Crystal & Symmetry & Case & expt. & Method & Remark & Result \\
\hline
rocksalt zinc monoxide & No. 225 & under uniaxial strain of +0.75% in the [001] direction & unstrained ZnO (P63mc): volume 11.80 Å³/atom (diffraction) & PBEsol & - & volume 9.8 Å³/atom \\
Hf$_{2}$InN & No. 160 & - & - & PBEsol & - & elastic constant C13 103.6 GPa; elastic constant C33 254.6 GPa; elastic constant C44 94.55 GPa; Poisson's ratio (Hill average) 0.246; longitudinal speed of sound in a polycrystal 4.783 km/s; transverse speed of sound in a polycrystal 2.775 km/s \\
HfTaNbMo$_{3}$ & No. 35 & - & - & PBEsol & - & formation energy -0.02 eV/atom \\
NbZrN & No. 129 & with the lattice vectors of NbMoN & - & HSE12+SOC & - & calculated band gap 0.00 eV \\
In$_{3}$GaP$_{2}$Sb$_{2}$ & No. 8 & - & - & HISS+SOC & - & calculated band gap 0.36 eV \\
Cd2SiTe4 & I-42m & on the lattice of Mg2SiTe4 & - & PBEsol & - & static dielectric constant 11.7 \\
WRu$_{4}$Al$_{3}$ & No. 139 & under uniaxial strain of -2.25% in the [100] direction & - & PBEsol & - & density of states within about 0.2 eV of the Fermi level 0.328 states/eV per atom; uniaxial stress, positive in tension -7.800 GPa \\
ZrSSe & No. 11 & - & - & PET-OMAD-S+D3(BJ) (machine-learned potential) & without LO-TO splitting & highest zone-center phonon 325 cm-1 \\
In$_{6}$GaP$_{3}$As$_{4}$ & No. 160 & - & - & HSE06 & - & volume 26.5 Å³/atom \\
ScInAl$_{2}$N$_{4}$ & No. 12 & +1.6% (100) biaxial strain, out-of-plane dimension fixed & - & PET-OMat-S (machine-learned potential) & - & energy relative to the unstrained cell 7.997 meV/atom; mean in-plane stress, positive in tension 7.538 GPa \\
Ag$_{2}$CaSiTe$_{4}$ & No. 121 & - & - & r2SCAN & - & lowest optical phonon at the zone centre (negative if imaginary) 14.30 cm⁻¹ \\
diindium sulfide & No. 63 & - & - & HSE06 & without LO-TO splitting & highest zone-center phonon 153 cm-1 \\